sodium aluminum silicide (NaAlSi) (space group #129) | DFT (PBEsol) (remark: doubtful) | (ρλ)_c: 669.3 10⁻¹⁶ Ω m²
L10 PdAg | DFT (r2SCAN) | cell volume per atom: 16 A^3/atom
beta-Sn (space group I41/amd) | DFT (PBEsol) (remark: without LO-TO splitting) | highest Γ-point phonon frequency: 133 cm^-1 [observed: highest zone-centre phonon 125.1 cm⁻¹ (beta-Sn, body-centred tetragonal, 300 K, Raman scattering)]
MgGeN2 (magnesium germanium nitride) (space group #166), uniaxial [0001] strain of +1.6% | HSE06@PBE | computed band gap: 3.5 eV [observed: MgGeN2 (Pna21): band gap 4.28 eV (film, optical transmittance)]
NiCu3 intermetallic (space group #187) | DFT (r2SCAN) | cell volume per atom: 11 A^3/atom
wurtzite zinc monoxide (space group #186), biaxially strained by +1% in the (0001) plane | GW (G0W0 from PBE) | computed smallest direct gap: 1.898 eV [observed: unstrained ZnO (P63mc): band gap 3.2 eV (bulk)]
AlB2-type ZrB2 (space group P6/mmm), -2.4% biaxial strain in the (11-20) plane | DFT (PBEsol) | computed band gap: 0.0 eV
ordered Sn0.25Si0.75 (space group #42) | DFT (PBEsol) | cell volume per atom: 25 A^3/atom
B2 YMg | PET-OMAD-S (machine-learned potential) | bulk modulus K: 41 GPa [observed: bulk modulus 42 GPa (Voigt average from measured stiffnesses)]
B2NP (space group #122) | DFT (PBEsol) | lowest optical phonon frequency at Γ (imaginary shown as negative): 391.4 cm^-1 | ε_∞ (isotropic average): 7.864 | zero-frequency electronic refractive index (directional average): 2.804 | Δn (n_e − n_o): -0.007
sphalerite zinc telluride | DFT (PBEsol) | cell volume per atom: 28 A^3/atom [observed: volume 28.22 Å³/atom (diffraction)]
hcp metallic silver (space group #194), initially HCP | DFT (r2SCAN) | electron-phonon resistivity at 300 K: 2 μΩ-cm [observed: Ag (Fm-3m): resistivity 1.59 μΩ cm (DC)]
cadmium copper silicide (CdCuSi) (space group #194) | DFT (PBEsol) | density of states within about 0.2 eV of the Fermi energy: 0.387 states/eV per atom | orientationally averaged unscreened plasma frequency: 8.386 eV | in-plane Drude plasma frequency: 7.840 eV | c-axis Drude plasma frequency: 9.383 eV | ρ × λ (directional average): 7.722 10⁻¹⁶ Ω m² | ab-plane ρ × λ: 8.734 10⁻¹⁶ Ω m²
bcc molybdenum, biaxially strained by -1.6% in the (001) plane | PW91 | ab-plane ρ × λ: 5.834 10⁻¹⁶ Ω m² | (ρλ)_c: 5.787 10⁻¹⁶ Ω m² | total energy per atom referenced to zero strain: 14.66 meV per atom | average in-plane stress (tensile positive): -8.874 GPa
TaTiMo intermetallic (space group #156) | DFT (r2SCAN) | bulk modulus K: 188 GPa
zinc-blende indium monophosphide (space group #216), biaxially strained by +0.75% in the (111) plane | PBEsol+D3(BJ) | total energy per atom referenced to zero strain: 1.201 meV per atom | average in-plane stress (tensile positive): 1.085 GPa
fluorite cadmium difluoride, at 5 gigapascals | PBE+SOC | m_e*: 0.39 m0 [observed: CdF2 (Fm-3m) at ambient pressure: electron mass 0.4 m_e]
c-boron nitride, biaxially strained by +3% in the (110) plane | HSE06@PBE | computed band gap: 5.6 eV [observed: unstrained BN (cubic, F-43m): band gap 6.0 eV (uncertainty 0.5 eV, X-ray emission spectra)]
cesium gold sulfide (CsAu3S2) (space group #164) | DFT (PBEsol) | formation energy per atom: -0.5 eV/atom
tantalum vanadium germanide (TaVGe) (space group #156) | DFT (r2SCAN) | cell volume per atom: 16 A^3/atom
lanthanum ruthenium phosphide (LaRu2P2) (space group #139) | DFT (PBEsol) | electron-phonon resistivity at 300 K: 36 μΩ-cm [observed: resistivity 110 μΩ cm (in the basal plane, 300 K, as recorded in the Material Properties Open Database)]
gallium aluminum nitride (Ga2AlN3) (space group #156), biaxially strained by +2% in the (0001) plane | DFT (PBEsol) | cell volume per atom: 11 A^3/atom
Al (aluminium) (space group #225), biaxially strained by -1% in the (110) plane | DFT (PBEsol) | computed band gap: 0.0 eV [observed: unstrained Al (Fm-3m): band gap 0 eV (a metal, no gap)]
alpha-MgH2 (space group P42/mnm), -0.5% uniaxial strain along [110] | DFT (PBE) | computed band gap: 3.7 eV